Calculated properties

Compound & Symmetry & Theory & m.p. [K] & experimental value \\
\hline
oldhamite (calcium sulfide) & - & r²SCAN & 2679 & melting point 2500 °C, or 2773 K \\
rock salt cesium chloride & - & r²SCAN & 785.2 & melting point 918 K (NaCl type) \\
rock salt sodium chloride & Fm-3m & r²SCAN & 1027 & melting point 1074 K (CRC Handbook value) \\
tetragonal magnesium fluoride & - & r²SCAN & 1514 & melting point 1528 K (polycrystal, hot-pressed) \\